Within DFT-LDA, Na2HgBr3Cl (space group Cm) (remark: doubtful) is found to have a directional harmonic mean hole mass ⟨1/m_h*⟩⁻¹ of 0.973 m_e. Sn4HgPbS2Te4 (space group Cm) was studied in PET-OMat-S (machine-learned potential), where its ΔE_f equals -0.3 eV atom⁻¹. Within DFT (PBEsol), Na3SeO4H (space group P-43m) is found to have a VRH shear modulus G of 15.39 GPa, an aggregate Young's modulus Y (VRH) of 40.58 GPa, a C11 of 50.90 GPa, a C12 of 30.52 GPa and a C44 of 20.29 GPa. Sb2S2Se (space group R-3m) was studied in HSE06+D3, where its mean atomic volume equals 25 Å³ per atom. Within MACE-MPA-0 (machine-learned potential), ZrNi2Al (space group P63/mmc) is found to have a mean atomic volume of 15 Å³ per atom. SbAl3BAs5 (space group R3m) was studied in DFT (PBEsol), where its ΔE_f equals 0.0 eV atom⁻¹. Within HSE12, B19 AuCd (space group Pmma) is found to have an electronic density of states near the Fermi level (within about 0.4 eV) of 0.243 states/eV per atom and a maximum zone-centre phonon frequency ω_max of the modelled cell of 145.4 cm⁻¹. Within r2SCAN meta-GGA, CsCl-type PdAl (under biaxial strain of -1.2% in the (001) plane) (remark: doubtful: the k-mesh, or the interpolation on it, may be too coarse) is found to have a mass per unit volume of 7.833 g cm⁻³, an avg. NN distance r_NN of 2.639 angstrom, a distance from palladium to the closest atom in its first coordination shell of 2.639 angstrom, a d_max from Pd to its first coordination shell of 2.639 angstrom and a strain component in the direction normal to (001) of 1.952 %. Experimentally, unstrained PdAl (cubic, Pm-3m) has a density of 7.812 g/cm³ (phase stable above 1128 K, X-ray). Within DFT-LDA, Zr3Te2S2Se2 (space group Cm) is found to have a ΔE_f of -1.4 eV atom⁻¹. Within HSE12, B19 TiPd (space group Pmma) (under biaxial strain of +2.4% in the (100) plane) is found to have a mean atomic volume of 16 Å³ per atom. In the lab, unstrained TiPd (Pm-3m) shows a volume of 16.08 Å³/atom (diffraction). Within DFT (PBEsol), diiron silicide (space group P-3m1) is found to have a softest optical mode frequency at q = 0 (negative if unstable) of 224.8 cm⁻¹. Within DFT-LDA, ZrVO4 (space group Pc) is found to have an electronic density of states near the Fermi level (within about 0.4 eV) of 0.405 states/eV per atom, a spin polarization near the Fermi level of 85.84 % and a maximum site-projected spin moment of 0.945 Bohr magnetons. Cr6N (space group P-31m) was studied in PET-MAD-S 1.6 (machine-learned potential), where its C11 equals -23.82 GPa, its C12 equals 622.2 GPa, its C13 equals 170.7 GPa, its C33 equals 349.4 GPa and its C44 equals -190.9 GPa. MgHfIrIn (space group F-43m) was studied in PBEsol+D3(BJ)-ATM, where its mean atomic volume equals 17 Å³ per atom. Within HSE06+D3(BJ), SbS2 (space group C2/m) (under biaxial strain of -0.5% in the (001) plane) (remark: without LO-TO splitting) is found to have a highest Γ-point phonon frequency of 517 cm⁻¹. Within HSE06 hybrid DFT, Ti6HfSiC4 (space group P-6m2) (same cell size and shape as Ti6AlSiC4) is found to have a calculated bandgap of 0.0 eV. Within DFT (PBEsol), RuSbAs (space group Pmn21) is found to have a VRH shear modulus G of 96.34 GPa, an aggregate Young's modulus Y (VRH) of 237.3 GPa, a ν_VRH of 0.231, a polycrystalline P-wave velocity of 5.599 km s⁻¹ and a polycrystalline shear wave velocity of 3.310 km s⁻¹. HfV2N (space group P4/nmm) was studied in DFT (PBEsol), where its softest optical mode frequency at q = 0 (negative if unstable) equals 90.36 cm⁻¹. Within MACE-MPA-0 (machine-learned potential), BaLa2Fe (space group R3m) is found to have a mean atomic volume of 37 Å³ per atom. ordered SrTe0.75S0.25 (space group Pm-3m) was studied in DFT (PBEsol), where its ΔE_f equals -1.8 eV atom⁻¹. NaBC (space group P-6m2) was studied in PET-OMat-S (machine-learned potential) (remark: without LO-TO splitting), where its highest Γ-point phonon frequency equals 997 cm⁻¹. AgYS2 (space group I4_1/amd) was studied in OFR2, where its ΔE_f equals -1.5 eV atom⁻¹. dinitrogen monoxide (space group Pnma) was studied in TASK, where its calculated bandgap equals 7.3 eV. Within MS-PBEl, InGa2N2As (space group Imm2) (under biaxial strain of -1.5% in the (001) plane) is found to have an electronic density of states near the Fermi level (within about 0.2 eV) of 0.162 states/eV per atom, a strain energy per atom of 2.929 meV/atom and an average in-plane stress (tensile positive) of -2.036 GPa. Within r2SCAN meta-GGA, Sc3ZnAl2 (space group P4/mmm) (remark: doubtful) is found to have a ρ(300 K) of 22 μΩ·cm. Within DFT (PBEsol), L12 Fe3Ga (under biaxial strain of +2% in the (001) plane) is found to have an electronic density of states near the Fermi level (within about 0.2 eV) of 0.523 states/eV per atom, an average v_F of 2.735 10⁵ m/s, a spin polarization near the Fermi level of -11.22 %, a maximum site-projected spin moment of 2.393 Bohr magnetons, a strain energy per atom of 2.070 meV/atom and an average in-plane stress (tensile positive) of 1.435 GPa. Experimentally, unstrained Fe3Ga (Fm-3m) has an ordered moment of 1.7 μB (for Fe). ordered In0.4Ga0.6N (space group Imm2) was studied in r2SCAN meta-GGA, where its polycrystalline P-wave velocity equals 6.535 km s⁻¹, its polycrystalline shear wave velocity equals 3.572 km s⁻¹ and its Debye characteristic temperature from elastic data equals 505.2 K. Within PET-OMAD-S (machine-learned potential), AgSc2AsSe2 (space group I-4m2) is found to have a softest optical mode frequency at q = 0 (negative if unstable) of 31.62 cm⁻¹. Br2ICl (space group C2/m) (under biaxial strain of +3% in the (001) plane) was studied in HSE06+D3, where its calculated bandgap equals 2.3 eV. LaAuGa2 (space group R-3m) (+1.5% biaxial strain in the (0001) plane) was studied in PET-MAD-S 1.6 (machine-learned potential), where its strain energy per atom equals 5.404 meV/atom and its average in-plane stress (tensile positive) equals 2.530 GPa. CaCd2Al2Se6 (space group P1) was studied in r2SCAN meta-GGA, where its softest optical mode frequency at q = 0 (negative if unstable) equals 39.95 cm⁻¹, its average high-frequency dielectric constant equals 5.154 and its static refractive index n(0) averaged over directions equals 2.270. InNbO4 (space group Cmmm) was studied in HSE06 hybrid DFT, where its calculated bandgap equals 3.7 eV.